Calculated properties

compound  symmetry  case  method  remark  maximum zone-center phonon frequency (no LO-TO splitting) [cm⁻¹]  measured
CaAuZn2Ga  I4mm  -  PET-OMat-S (machine-learned potential)  without LO-TO splitting  194  -
SrCa3Co2Ag2N2  Fmmm  -  SevenNet-0 (machine-learned potential)  without LO-TO splitting  874  -
Cu3VS4  I-42m  -  PET-OMAD-S (machine-learned potential)  without LO-TO splitting  432  -
In3Ga2P2Sb3  R3m  -  PET-OMat-S (machine-learned potential)  without LO-TO splitting  295  -
ScAlSi2  P-3m1  -  DFT (LDA)  without LO-TO splitting  433  -
Na2SiN2  C2/m  -  PET-OMat-S+D3(BJ) (machine-learned potential)  without LO-TO splitting  1242  -
CaC2  I4/mmm  under biaxial strain of +1.5% in the (001) plane  DFT (PBEsol)  without LO-TO splitting  1863  unstrained CaC2 (I4/mmm): highest zone-centre phonon 1858 cm⁻¹ (Raman)
Be4FePb  F-43m  -  PET-OMat-S (machine-learned potential)  without LO-TO splitting  665  -
Mg2Hg2ZnSe5  I-4m2  -  PET-MAD-S 1.6 (machine-learned potential)  without LO-TO splitting  324  -
HfNb3N2  P4mm  -  DFT (PBEsol)  without LO-TO splitting  643  -
Cr2TaMoC4  P2/m  -  MACE-MPA-0 (machine-learned potential)  without LO-TO splitting  587  -
Be2Hf  P6/mmm  +0.75% strain applied along the [11-20] axis  DFT (r2SCAN)  without LO-TO splitting  632  -
Sc4ZrFe5  P4/mmm  -  MACE-MPA-0 (machine-learned potential)  without LO-TO splitting  204  -
CaSnTe2  P4/mmm  -  DFT (PBEsol)  without LO-TO splitting  167  -
Na2SeO4  Cmcm  same cell size and shape as Na2SO4  DFT (PBEsol)  without LO-TO splitting  934  -
SrZnIn  C2/m  -  PET-OMAD-S (machine-learned potential)  without LO-TO splitting  155  -
Au3Mg4  I4/mmm  -  DFT (PBEsol)  without LO-TO splitting  317  -
SrNiH6  R-3m  -  MACE-MPA-0+D3(BJ) (machine-learned potential)  without LO-TO splitting  1884  -
TiMo6Cr  Cmmm  -  DFT (PBEsol)  without LO-TO splitting  315  -
Sn3SeTe2  I4/mmm  same cell size and shape as Pb3SeTe2  WC  without LO-TO splitting  98  -
Pd2AgSn  P4/mmm  -  DFT (r2SCAN)  doubtful: it relaxed to a cell whose proportions differ from the given one's by over 8%; without LO-TO splitting  181  -
Mo3Co2NiSi3  P3m1  -  PET-OMat-S (machine-learned potential)  without LO-TO splitting  354  -
CuGaSi2O6  R3  -  SevenNet-l3i5 (machine-learned potential)  without LO-TO splitting  758  -
In2ScAl5N8  Cm  -  DFT (r2SCAN)  without LO-TO splitting  803  -